Al4As3P (P-43m) by revPBE+D3(BJ) → computed largest spacing between adjacent energy levels near the Fermi level 1.440 eV, computed energy separation between the highest filled and lowest empty states 1.440 eV
K2PtC2 (P-3m1), B substituting for C, 8.33% B by r2SCAN (remark: doubtful) → computed largest spacing between adjacent energy levels near the Fermi level 0.527 eV
monoclinic GaAl<sub>2</sub>N<sub>3</sub> (Cm, No. 8) by HSE06 → computed largest spacing between adjacent energy levels near the Fermi level 4.649 eV, computed energy separation between the highest filled and lowest empty states 4.649 eV [measured: GaAl2N3 (alloy, P63mc): band gap 4.87 eV (film, optical transmittance and reflectance)]
Y2TaNbO8 (C2), La substituting for Y (site 2 of 2), 1 in 4 by HSE06@PBE → computed largest spacing between adjacent energy levels near the Fermi level 5.705 eV, computed energy separation between the highest filled and lowest empty states 5.705 eV